First-principles data

KNa4CuO2Se (P4/mmm) was studied in evGW0@r2SCAN, where its calculated lowest direct bandgap equals 3.652 eV.
Within HSE06 hybrid DFT, Cs$_{2}$RbTlCl$_{4}$ (I4/mmm, No. 139) (+1% uniaxial strain along [001]) is found to have a calculated lowest direct bandgap of 4.984 eV, a strain energy per atom of 0.355 meV atom⁻¹ and a uniaxial stress (+ tensile, − compressive) of 0.278 GPa.
SrZnCdF$_{6}$ (P312, No. 149) was studied in DFT (PBEsol), where its calculated lowest direct bandgap equals 4.309 eV.
Ga2BAs3 (I-4m2) (+3% biaxial strain in the (001) plane) was studied in HSE12, where its calculated lowest direct bandgap equals 1.409 eV.
KAlSe$_{2}$ (I4/mcm, No. 140) was studied in evGW@r2SCAN, where its calculated lowest direct bandgap equals 5.061 eV.
Within DFT (PBEsol), LiAlS$_{2}$ (P$\bar{4}$m2, No. 115) is found to have a calculated lowest direct bandgap of 3.201 eV.
Within HSE06 hybrid DFT, BaPb$_{2}$S$_{3}$ (Immm, No. 71) is found to have a calculated lowest direct bandgap of 2.267 eV.
InSiTe$_{3}$ (P$\bar{3}$1m, No. 162) (-2.4% uniaxial strain along [1-100]) was studied in LDA (VWN), where its calculated lowest direct bandgap equals 0.564 eV.
Sn2HfSiO6 (R3) (-3% biaxial strain in the (0001) plane) was studied in r2SCAN+rVV10, where its calculated lowest direct bandgap equals 3.532 eV.
Within GW (G0W0 from r2SCAN), CdZn3S4 (P-4m2) is found to have a calculated lowest direct bandgap of 3.054 eV. In experiments on Cd0.25Zn0.75S (alloy, P63mc), the band gap is 3.2 eV (film, optical absorption).
Within HSE06 hybrid DFT, RhTaO4 (Cmmm) (remark: doubtful) is found to have a calculated lowest direct bandgap of 1.293 eV.
Cs2SiS3 (C2/m) (-2.25% uniaxial strain along [010]) was studied in r2SCAN+D4, where its calculated lowest direct bandgap equals 3.422 eV.
CsCa$_{4}$As$_{3}$ (P4/mmm, No. 123) was studied in PBE0, where its calculated lowest direct bandgap equals 2.161 eV.
Rb2AgAsF6 (Fm-3m) (on the lattice of Rb2NaAsF6) was studied in r2SCAN+D3(BJ)-ATM, where its calculated lowest direct bandgap equals 3.591 eV.
Within DFT (PBEsol), LiMgN$_{3}$O$_{6}$ (R3m, No. 160) is found to have a calculated lowest direct bandgap of 2.254 eV.
Within HSEsol+SOC, Na$_{2}$PbHgCl$_{6}$ (R3, No. 146) (+1.5% uniaxial strain along [1-100], other dimensions held) is found to have a calculated lowest direct bandgap of 3.520 eV.
LuBO3 (Pmmn) was studied in r2SCANh, where its calculated lowest direct bandgap equals 5.356 eV.
Within B3PW91, Cs$_{2}$AgBr (R3m, No. 160) (on the lattice of Cs2AgCl) is found to have a calculated lowest direct bandgap of 2.849 eV.
Within M06-SX, MgHg$_{3}$Te$_{4}$ (P$\bar{4}$3m, No. 215) is found to have a calculated lowest direct bandgap of 0.876 eV.
Within r2SCAN meta-GGA, post-perovskite MgGeO$_{3}$ (-0.5% biaxial strain in the (100) plane) is found to have a calculated lowest direct bandgap of 3.752 eV. In experiments on unstrained MgGeO3 (Pbca), the optical gap is 5.68 eV (polycrystal, 295 K, diffuse reflectance).
Al$_{4}$PAsSb$_{2}$ (Pmm2, No. 25) was studied in HSE06 hybrid DFT, where its calculated lowest direct bandgap equals 1.605 eV.
Within HSE06 hybrid DFT, Zr2Pt2GaSb (I-42d) (+2.4% uniaxial strain along [110], other dimensions held) is found to have a calculated lowest direct bandgap of 1.270 eV.
Within MN15, KRhSe$_{2}$ (R$\bar{3}$m, No. 166) is found to have a calculated lowest direct bandgap of 3.394 eV.
Within HLE17, MgGeN$_{2}$ (R3m, No. 160) (-0.5% uniaxial strain along [0001]) is found to have a calculated lowest direct bandgap of 0.507 eV. When MgGeN2 (Pna21) is measured, the band gap is 4.28 eV (film, optical transmittance).